LiSbSBr$_2$ (Cmcm, orthorhombic) | r2SCAN+rVV10 | V/N 24.0 Å³ per atom
SnCrCs$_2$Cl$_6$ (P4/mmm, tetragonal) | r2SCAN+rVV10 | V/N 29.1 Å³ per atom
GaScS$_3$ (Pmn2$_1$, orthorhombic) | r2SCAN | V/N 21.6 Å³ per atom
Ta$_3$Ca$_4$KS$_{12}$ (I$\bar{4}$2d, tetragonal) | r2SCAN | V/N 27.5 Å³ per atom
Ag$_2$Tl$_3$SbTe$_4$ (C2/m, monoclinic) | r2SCAN+rVV10 | V/N 30.6 Å³ per atom
MgHCl (P4/nmm, tetragonal) | r2SCAN | V/N 14.6 Å³ per atom
ScNi3B2 (Imma) | r2SCAN | V/N 10.2 Å³ per atom
TiMgN$_2$ (P$\bar{6}$m2, hexagonal) | r2SCAN+rVV10 | V/N 11.2 Å³ per atom
NaOH·H$_2$O (Cc, monoclinic) | PBE0 | V/N 10.1 Å³ per atom
alpha-palladium(II) chloride | r2SCAN+rVV10 | V/N 22.4 Å³ per atom [expt.: volume = 23.33 Å³/atom (diffraction)]
Mo$_2$BaTl$_2$O$_8$ (R$\bar{3}$m, rhombohedral) | r2SCAN | V/N 18.0 Å³ per atom
Sn$_4$Mo$_3$Y$_2$ (P2$_1$/c, monoclinic) | r2SCAN | V/N 21.2 Å³ per atom
NaYGa4 (P-6m2) | r2SCAN | V/N 19.7 Å³ per atom
Bi$_2$CsClF$_6$ (Imm2, orthorhombic) | r2SCAN+rVV10 | V/N 18.5 Å³ per atom
InMg$_2$B$_3$ (C2/m, monoclinic) | r2SCAN | V/N 13.0 Å³ per atom
Li$_2$Si$_5$O$_{11}$ (Aem2, orthorhombic) | r2SCAN+rVV10 | V/N 12.3 Å³ per atom
Li$_2$KAs (Fm$\bar{3}$m, cubic) | PBE | V/N 20.1 Å³ per atom
Ba$_2$B$_3$S$_6$Br (P$\bar{6}$, hexagonal) | HSE06 | V/N 29.0 Å³ per atom
AsSeI (P3m1) | r2SCAN+rVV10 | V/N 28.6 Å³ per atom [expt.: AsSeI (P21/c): volume = 30.09 Å³/atom (diffraction)]
CaZnGa (Imm2) | PBEsol | V/N 20.1 Å³ per atom
calcium monochloride (P4/nmm, tetragonal) | r2SCAN | V/N 33.7 Å³ per atom
Th$_2$CdN$_2$ (I4/mmm, tetragonal) | r2SCAN | V/N 22.1 Å³ per atom
PdRb$_2$C$_2$ (P$\bar{3}$m1, trigonal) | r2SCAN+rVV10 | V/N 25.8 Å³ per atom [expt.: volume = 26.30 Å³/atom (diffraction)]
IrMgLiH$_6$ (F$\bar{4}$3m, cubic) | r2SCAN | V/N 8.0 Å³ per atom